Crystal  Symmetry  Case  Method  Result  experiment
Mg3H4O5  P-3m1  +0.8% uniaxial strain along [1-100]  PBE+D3(BJ)  lattice constant a 3.107 Å; lattice constant c 11.87 Å; density 2.640 g/cm³; mean distance to the nearest neighbour 1.344 Å; shortest distance from O to its first shell of neighbours 0.969 Å; longest distance from O to its first shell of neighbours 2.175 Å  -
SrSi2Ge  P4/mmm  at 0.5 GPa  DFT-r2SCAN  lattice constant a 4.356 Å; lattice constant c 4.371 Å; density 4.332 g/cm³; mean distance to the nearest neighbour 3.080 Å; mean distance from the Ge site to its 12 nearest neighbours 3.084 Å  -
AlGaPAs  #115  -  DFT-PBEsol  lattice constant a 3.932 Å; lattice constant c 11.12 Å; density 3.912 g/cm³; mean distance to the nearest neighbour 2.394 Å  -
TiW5  #65  at 3 GPa  DFT-PBEsol  lattice constant a 3.142 Å; lattice constant b 4.459 Å; lattice constant c 13.30 Å; density 17.24 g/cm³; mean distance to the nearest neighbour 2.715 Å; mean distance from the Ti site to its 8 nearest neighbours 2.724 Å  -
Si2CGe  Cm  +1.2% uniaxial strain along [100]  DFT-PBEsol  lattice constant a 18.67 Å; lattice constant b 3.412 Å; lattice constant c 6.019 Å; density 3.882 g/cm³; mean distance to the nearest neighbour 2.021 Å; shortest distance from Ge to its first shell of neighbours 2.269 Å  -
InGaZnO4 (IGZO)  #160  -1% biaxial strain in the (0001) plane  DFT-PBEsol  lattice constant a 3.285 Å; lattice constant c 26.05 Å; density 6.426 g/cm³; mean distance to the nearest neighbour 1.980 Å; shortest distance from O to its first shell of neighbours 1.896 Å; longest distance from O to its first shell of neighbours 2.186 Å  InGaZnO4 (R-3m): density = 6.1 g/cm³ (single crystal, epitaxial film, X-ray reflectivity)
L10 MgIn  -  -  DFT-PBE  lattice constant a 3.259 Å; lattice constant c 4.431 Å; density 4.909 g/cm³; mean distance to the nearest neighbour 3.197 Å; shortest distance from Mg to its first shell of neighbours 3.197 Å; longest distance from Mg to its first shell of neighbours 3.259 Å  a = 3.24, c = 4.38 Å (β'', L10, approximate composition, stable below about 300 C)
AlMoN2  #166  -  DFT-PBEsol  lattice constant a 2.833 Å; lattice constant c 15.52 Å; density 6.970 g/cm³; mean distance to the nearest neighbour 2.041 Å  -
K2FeC2O6  Fdd2  -  PBE+U  lattice constant a 11.88 Å; lattice constant b 17.53 Å; lattice constant c 6.770 Å  -
TiSiO4  Cmmm  +1.6% uniaxial strain along [100]  DFT-PBE  lattice constant a 6.396 Å; lattice constant b 6.369 Å; lattice constant c 2.788 Å; density 4.092 g/cm³; mean distance to the nearest neighbour 1.848 Å; shortest distance from Si to its first shell of neighbours 1.812 Å  -
Ru2IrNi  P2/m  at 5 GPa  DFT-PBEsol  lattice constant a 4.494 Å; lattice constant b 2.641 Å; lattice constant c 4.541 Å; density 14.77 g/cm³; mean distance to the nearest neighbour 2.606 Å  -
rhombohedral BFO  -  +1.5% biaxial strain in the (0001) plane  DFT-PBEsol  lattice constant a 5.628 Å; lattice constant c 13.46 Å; density 8.438 g/cm³; mean distance to the nearest neighbour 2.019 Å; shortest distance from O to its first shell of neighbours 1.948 Å; longest distance from O to its first shell of neighbours 2.470 Å  unstrained BiFeO3 (R3c): density = 8.31 g/cm³ (polycrystal, pycnometer); unstrained BiFeO3 (rhombohedrally distorted perovskite, R3c): a = 3.965 Å (300 K)
polydymite (trinickel tetrasulfide)  -  -  DFT-PBEsol  lattice constant a 9.308 Å; density 5.013 g/cm³; mean distance to the nearest neighbour 2.180 Å; shortest distance from Ni to its first shell of neighbours 2.152 Å; longest distance from Ni to its first shell of neighbours 2.251 Å  a = 9.48 Å, density = 4.7 g/cm³
NiTiCl6  R3  -3% biaxial strain in the (0001) plane  rev-vdW-DF2  lattice constant a 5.801 Å; lattice constant c 17.31 Å; density 3.152 g/cm³; mean distance to the nearest neighbour 2.344 Å; shortest distance from Ti to its first shell of neighbours 2.342 Å; longest distance from Ti to its first shell of neighbours 2.342 Å  -
HfZrTiN3  #156  +2.25% biaxial strain in the (0001) plane  DFT-PBEsol  lattice constant a 3.208 Å; lattice constant c 7.499 Å; density 8.937 g/cm³; mean distance to the nearest neighbour 2.212 Å; shortest distance from Ti to its first shell of neighbours 2.167 Å; longest distance from Ti to its first shell of neighbours 2.215 Å  -
NaAgSe  P4/nmm  -  DFT (LDA)  lattice constant a 4.131 Å; lattice constant c 7.094 Å; density 5.757 g/cm³; mean distance to the nearest neighbour 2.785 Å; shortest distance from Ag to its first shell of neighbours 2.726 Å; longest distance from Ag to its first shell of neighbours 3.175 Å  -
BaTe3 (barium tritelluride)  #113  -  DFT-PBEsol  lattice constant a 7.881 Å; lattice constant c 4.245 Å; density 6.553 g/cm³; mean distance to the nearest neighbour 3.121 Å  a = 7.915, c = 4.43 Å
CoPt2NiSi4  #6  +2% uniaxial strain along [001]  DFT-PBEsol  lattice constant a 5.298 Å; lattice constant b 3.371 Å; lattice constant c 5.949 Å; density 9.693 g/cm³; mean distance to the nearest neighbour 2.313 Å; shortest distance from Pt to its first shell of neighbours 2.370 Å  -
Li9Sn4  #194  -  DFT-PBE  lattice constant a 4.745 Å; lattice constant c 25.63 Å; density 3.571 g/cm³; mean distance to the nearest neighbour 2.811 Å; shortest distance from Sn to its first shell of neighbours 2.691 Å; longest distance from Sn to its first shell of neighbours 3.345 Å  -
Ca5NiAl4P5  P3m1  -  DFT-PBE  lattice constant a 3.853 Å; lattice constant c 25.76 Å  -
RuCuAl2  #38  -3% biaxial strain in the (001) plane  DFT-PBEsol  lattice constant a 2.937 Å; lattice constant b 5.775 Å; lattice constant c 18.13 Å; density 7.081 g/cm³; mean distance to the nearest neighbour 2.530 Å; shortest distance from Cu to its first shell of neighbours 2.555 Å  -
La2O3 (lanthanum(III) oxide)  #191  +2% biaxial strain in the (0001) plane  DFT-PBEsol  lattice constant a 6.425 Å; lattice constant c 3.226 Å; density 4.690 g/cm³; mean distance to the nearest neighbour 2.458 Å; shortest distance from O to its first shell of neighbours 2.458 Å; longest distance from O to its first shell of neighbours 2.458 Å  unstrained La2O3 (P-3m1): density = 6500 kg/m³
monoclinic copper germanium sulfide  #9  +1% biaxial strain in the (001) plane  DFT-PBEsol  lattice constant a 6.448 Å; lattice constant b 11.24 Å; lattice constant c 6.383 Å; density 4.506 g/cm³; mean distance to the nearest neighbour 2.249 Å; shortest distance from S to its first shell of neighbours 2.228 Å  Cu2GeS3 (Cc): a = 5.3 Å (on the paper's own axes); unstrained Cu2GeS3 (Cc): density = 4.36 g/cm³
cubic lead zirconium oxide  #221  at 8 GPa  DFT-PBEsol  lattice constant a 4.084 Å; density 8.444 g/cm³; mean distance to the nearest neighbour 2.211 Å; shortest distance from Zr to its first shell of neighbours 2.042 Å; longest distance from Zr to its first shell of neighbours 2.042 Å; change in volume -4.196 %  PbZrO3 (cubic perovskite, Pm-3m) at ambient pressure: a = 4.161 Å (520 K), density = 7.9826 g/cm³ (520 K, X-ray density from lattice constant)